DFT results

formula & symmetry & theory & result & experiment \\
\hline
MnPtTe$_{4}$ & C2/m & r2SCAN+rVV10 & bulk modulus 46 GPa & - \\
Tl$_{2}$TiW$_{3}$O$_{12}$ & R$\bar{3}$m & r2SCAN+SOC & valence spin splitting 0.00 meV; valence spin splitting coefficient α 0.00 eV Å; conduction spin splitting 0.00 meV; conduction spin splitting coefficient α 0.00 eV Å & - \\
HfFeSi & Pnma & r²SCAN & mean spins with what they induce (Fe) 2 μB & - \\
C$_{10}$H$_{16}$O$_{4}$S$_{2}$ & P$\bar{1}$ & r2SCAN+rVV10 & volume 8.9 Å³/atom & volume 9.46 Å³/atom (193 K, diffraction) \\